Calculated properties

When Al2Ti (Cmmm) is measured, the volume is 16.09 Å³/atom (diffraction). With DFT-PBEsol, we obtain for HfGa2-type Al₂Ti a V/N of 15.6 Å³/atom.

With hybrid DFT (HSE06), we obtain for AuCuRb₂Cl₂Br₄ [#139] a computed minimum vertical band gap of 1.230 eV.